First-principles data

According to PBE0, La<sub>2</sub>O<sub>3</sub> (space group Pnma) ((100) biaxial strain, ε<sub>∥</sub> = +1%, ε<sub>⊥</sub> = 0) has a calculated band gap of 4.7 eV. When unstrained La2O3 (P-3m1) is measured, the band gap is 5.4 eV (single crystal, optical absorption edge). At the DFT (LDA) level, Al<sub>3</sub>Mo<sub>2</sub> (space group I4/mmm) (under 1.5 GPa) shows a calculated band gap of 0.0 eV. According to DFT-HSE06, MgZn6S6Se (space group R3m) (+1% biaxial strain in the (0001) plane) has a calculated band gap of 2.8 eV. According to DFT-HSE06, Y4Sb3S (space group Pmm2) (on the lattice of Y4Sb3Se) has a calculated band gap of 0.0 eV.